First-principles data

| crystal | space group | system | measured | functional | remark | result |
|---|---|---|---|---|---|---|
| Mg3Pt2In2 | #166 | - | - | BEEF-vdW | - | DOS within ~0.2 eV of EF 0.306 states/eV per atom |
| Sr3WS6 | #12 | - | - | HSE06 | doubtful | directionally averaged hole effective mass (harmonic mean) 0.515 m_0 |
| C3H6S | #14 | pressure: 1.5 GPa | - | rVV10 | without LO-TO splitting | highest phonon wavenumber at q = 0 (without LO–TO splitting) 3043 cm^-1 |
| SnSi3O6 | R-3 | - | - | vdW-DF-cx | doubtful: it includes the strain energy of another functional's geometry | ΔE relative to the R3 ordered structure (46% unlike pairs) 24.97 meV atom⁻¹ |
| In2SeS | #10 | - | - | PET-MAD-S 1.6 (machine-learned potential) | doubtful: it relaxed to a cell whose proportions differ from the given one's by over 8% | arithmetic mean of the Voigt and Reuss shear moduli 19.62 GPa; polycrystalline Young's modulus (Hill) 48.35 GPa; isotropic Poisson ratio (VRH) 0.232; longitudinal sound speed in the polycrystalline material 3.222 km s⁻¹; vt (polycrystal) 1.903 km s⁻¹; θD from elastic constants 211.6 K |
| Cu2ZnGeTe4 | #82 | +1% axial strain in the [001] direction | - | HSE12 | - | calculated energy gap 0.79 eV |
| PtNi3Si2 | #187 | pressure: 4.5 GPa | - | HSE06 | - | DOS within ~0.2 eV of EF 0.330 states/eV per atom |
| MgHg2STe2 | Cm | at 2 GPa | - | r2SCAN | - | cell volume per atom 30.0 Å³/atom |
| KC2N2I | C2/m | -1% uniaxial strain along [010] | - | mBEEF | - | cell volume per atom 25.8 Å³/atom |
| Ni6CoSi7 | P4/mmm | - | - | r2SCAN | - | lowest ω_opt(Γ) (< 0 if imaginary) 45.55 cm^-1 |
| TaRh2 | #12 | - | - | PBEsol | - | DOS within ~0.2 eV of EF 0.651 states/eV per atom; energy relative to the Pnma phase 12.54 meV atom⁻¹ |
| GaS | R-3m | -1% biaxial strain in the (10-10) plane | GaS (3-layer polytype, R-3m): band gap = 2.55 eV (film, room-temperature photoluminescence) | HSE06+D3 | - | calculated direct band gap 2.730 eV; directionally averaged hole effective mass (harmonic mean) 0.488 m_0; E(ε) − E(0) 1.443 meV atom⁻¹; average in-plane stress (tensile positive) -0.555 GPa |